Calculated properties

| Crystal | Symmetry | System | Method | Result | lab value |
|---|---|---|---|---|---|
| Zn3Al | I4/mmm | - | PBEsol | bulk modulus B0 86 GPa | - |
| Mg2V2O7 | C2/m, no. 12 | - | PBEsol | isotropic shear modulus μ (Hill approximation) 43.55 GPa; Young's modulus (Voigt–Reuss–Hill average) 115.6 GPa; max. Γ phonon freq. (computed cell) 913.1 cm^-1; νH 0.327; speed of sound (longitudinal, polycrystalline) 7.184 km/s; polycrystalline transverse sound velocity 3.639 km/s | - |
| Mo3Au2 | I4/mmm | - | HSE06 | enthalpy of formation 0.24 eV per atom | - |
| Co2NiAl | P4/mmm, no. 123 | uniaxial [110] strain of -2% | PET-OMat-S (machine-learned potential) | lowest zone-center optical phonon frequency (negative if imaginary) 175.0 cm^-1 | - |
| AgPSnS4 | Imma, no. 74 | - | PBEsol | calculated band gap 0.00 eV | - |
| WTiC | P-3m1, no. 164 | - | PET-MAD-S 1.6 (machine-learned potential) | V/N 12.6 Å³ per atom | - |
| epsilon-InSe | P-6m2, no. 187 | under 6 GPa | r²SCAN+D3(BJ) | unit-cell parameter a 3.878 angstrom; unit cell dimension c 15.81 angstrom; ρ 6.251 g/cm3; ⟨dNN⟩ 2.589 angstrom; minimum first-shell coordination distance d_min of In 2.587 angstrom; longest In–X distance (X = first-shell neighbor) 2.704 angstrom | InSe (P-6m2) at ambient pressure: a = 4.005, c = 16.64 Å (X-ray diffraction); InSe (phase not stated) at ambient pressure: density 5.55 g/cm³ |
| PtVTe3S | P3m1, no. 156 | - | HSE06+D3(BJ) | V/N 22.2 Å³ per atom | - |
| ZrHfSe2Te2 | P2/m | - | LDA | near-Fermi-level density of states (DOS, window half-width ≈ 0.2 eV) 0.169 states/eV per atom | - |
| Fe2CoNiPd4P4 | I-42m, no. 121 | [100]–[001] shear strain: +6.75% | r2SCAN | ⟨dNN⟩ 2.221 angstrom; minimum first-shell coordination distance d_min of Co 2.157 angstrom; longest Co–X distance (X = first-shell neighbor) 2.174 angstrom | - |
| BeAl2SiN4 | I-42m, no. 121 | - | PBEsol | V/N 9.4 Å³ per atom | - |
| InGaAl2N3P | Pm, no. 6 | - | PET-MAD-S 1.6 (machine-learned potential) | lowest zone-center optical phonon frequency (negative if imaginary) 80.57 cm^-1 | - |